formula; space group; method; incompressibility [GPa]; experimental value
Nb₂MoSi; P4₂/mmc; GGA-PBEsol; 220; -
Al5AsSe4; Immm; r²SCAN; 72; -
Sb₂SeTe₂; P2/m; r2SCAN+D3(BJ); 28; Sb2SeTe2 (R-3m): bulk modulus = 44 GPa (powder, high-pressure X-ray diffraction)
TiCoNi₄Al₄; Cm; SevenNet-l3i5 (machine-learned potential); 161; -
MgS; F-43m; PET-OMat-S (machine-learned potential); 55; MgS (Fm-3m): bulk modulus = 78.9 GPa (powder, high-pressure equation of state)
Ta₈W; I4/mmm; PET-OMAD-S (machine-learned potential); 183; -
HfIrIn; P-62m; PET-MAD-S 1.6 (machine-learned potential); 153; -
InPS3Se; P1; GGA-PBEsol; 20; -
Sc2TeSe; R-3m; PET-OMAD-S (machine-learned potential); 77; -
Hf₃Zr₃Zn₂O₂; Cm; r²SCAN; 152; -
Mg₂GeSiN₄; Pmn2₁; PET-OMAD-S (machine-learned potential); 162; -
Mo₂AsS₂; P2₁/m; GGA-PBEsol; 117; -
SrCoRh4P2; Immm; PET-OMat-S (machine-learned potential); 147; -
Sc4RhAu2Ag; R-3m; GGA-PBEsol; 117; -
GaAl₂As₃; Cmc2₁; MACE-MPA-0 (machine-learned potential); 78; -
Ti₃Ag₃S₈; R-3m; PET-MAD-S 1.6 (machine-learned potential); 75; -
In₃P₂As; Pm; GFN1-xTB (tight binding); 63; -
Ir₆Rh₆Ti₃Al; Fmm2; GGA-PBEsol; 287; -
SrAu2AgAl2; P-3m1; PET-OMat-S (machine-learned potential); 65; -
FePdNi; I4mm; GGA-PBEsol; 206; -
Ag₂Ga₂STe₃; C2; PET-OMAD-S (machine-learned potential); 48; -
ZrNi2Sn; P63/mmc; GGA-PBEsol; 162; -
Y2TeS; R3m; GGA-PBEsol; 83; -
HgZn4S3Te2; R3m; Stillinger-Weber (force field); 89; -